According to PBEsol0, ScPb2TaO6 (space group Amm2) (-1% uniaxial strain along [001]) has a calculated Eg of 4.45 eV.
According to r2SCAN, TiNbO4 (space group Pmma) has a longest Nb–X distance (X = first-shell neighbor) of 2.072 Å.
At the HSE06@PBE level, InGaAlP3 (space group P3m1) (-3% biaxial strain in the (0001) plane) shows a calculated min. direct gap of 1.919 eV.
At the PET-MAD-S 1.6 (machine-learned potential) level, B4N3P (space group Pmm2) (+1.2% uniaxial strain along [010]) shows a cell volume per atom of 7.3 A^3/atom.
At the PBE level, Nb3Cr2N5 (niobium chromium nitride) (space group C2/m) shows a cell volume per atom of 10.1 A^3/atom.
According to PBE, stishovite (silica) has a Voigt–Reuss–Hill shear modulus of 201.6 GPa, an E_VRH of 484.3 GPa, a single-crystal elastic constant C11 of 391.5 GPa, a single-crystal elastic constant C12 of 164.4 GPa and a single-crystal elastic constant C13 of 176.4 GPa. When SiO2 (P42/mnm) is measured, the shear modulus is 228 GPa (Brillouin scattering), the Young's modulus is 536.2 GPa (single crystal, Hill average of measured single-crystal constants), the C11 is 453 GPa (stishovite (rutile structure), 298 K), the C12 is 211 GPa (stishovite (rutile structure), 298 K) and the C13 is 204 GPa (stishovite, Brillouin scattering).
According to GW (G₀W₀@PBE), AlNbO4 (aluminum niobate) (space group Pnc2) (-2.25% biaxial strain in the (100) plane) has a calculated min. direct gap of 5.062 eV.
At the rigid-ion Morse (force field) level, argutite (germanium dioxide) (+2% uniaxial strain along [100]) shows a strain-induced change in total energy of 3.833 meV per atom and a stress along the uniaxial loading direction (positive for tension) of 6.510 GPa.
According to LDA, MnCdTe2 (manganese cadmium telluride) (space group R3m) (on the lattice of MnHgTe2) has a highest spin moment of any atom of 4.707 μ_B.
According to PET-OMAD-S+D3(BJ) (machine-learned potential), Sr2HfZrO6 (strontium hafnium zirconium oxide) (space group Amm2) (at 12 GPa) has a cell volume per atom of 12.9 A^3/atom.
At the PBEsol level, InGa2N3 (indium gallium nitride) (space group Cmc21) (-1.5% uniaxial strain along [100]) shows a longest Ga–X distance (X = first-shell neighbor) of 1.973 Å.
At the PBE level, CdZnSeTe (space group Pmm2) shows a lowest zone-center optical phonon frequency (negative if imaginary) of 45.62 cm^-1.
At the revPBE level, HfNbO4 (hafnium niobium oxide) (space group I41/amd) (+1.5% biaxial strain in the (100) plane) (remark: doubtful: the average over energy may be far from the value at the Fermi level itself, and can even change the other way) shows a DOS within ~0.4 eV of EF of 0.623 states/eV per atom.
At the LDA level, InGaO2 (space group R3m) shows a calculated Eg of 0.00 eV.
At the r2SCAN level, hexagonal indium nitride (at 3 GPa) (remark: doubtful: the gap is so narrow that the bands may be crossed or inverted) shows a calculated Eg of 0.12 eV. As measured, InN (P63mc) at ambient pressure has a band gap of 0.7 eV (photoluminescence).
According to HSE06@PBE, ordered Mg0.5Cd0.5Te (space group P3m1) (-1.5% biaxial strain in the (0001) plane) has a calculated Eg of 2.14 eV.
According to r2SCAN, AlBNSb (space group P3m1) has a ρ of 4.960 g/cm³, a mean nearest-neighbour distance of 1.857 Å, a unit-cell parameter a of 3.412 Å, a c of 5.764 Å and an average Sb-site bond length (3 nearest neighbors) of 2.226 Å.
According to PBE, MgHgAsBr (space group P3m1) has a unit-cell parameter a of 4.507 Å, a c of 7.230 Å, a ρ of 4.958 g/cm³ and a mean nearest-neighbour distance of 2.592 Å.
At the HSE06 level, AgInCl4 (space group C2/m) shows a calculated Eg of 3.25 eV.
At the PET-OMat-S (machine-learned potential) level, intermetallic MoCu (space group R-3m) shows an E_f of 0.34 eV atom⁻¹.
At the rev-vdW-DF2 level, intermetallic Ti12Pb2TlSn (space group P-6m2) shows a DOS within ~0.4 eV of EF of 1.253 states/eV per atom.
According to rVV10, GeSiS2Se2 (space group P1) (P1 order with 58% unlike pairs) has a conduction-band effective mass of 0.78 m0.
According to PBE, Y2ScAlN4 (yttrium scandium aluminum nitride) (space group R-3m) has an E_f of -1.56 eV atom⁻¹.
At the GLLB-SC level, GeSi2O6 (space group C222) shows a calculated Eg of 8.18 eV.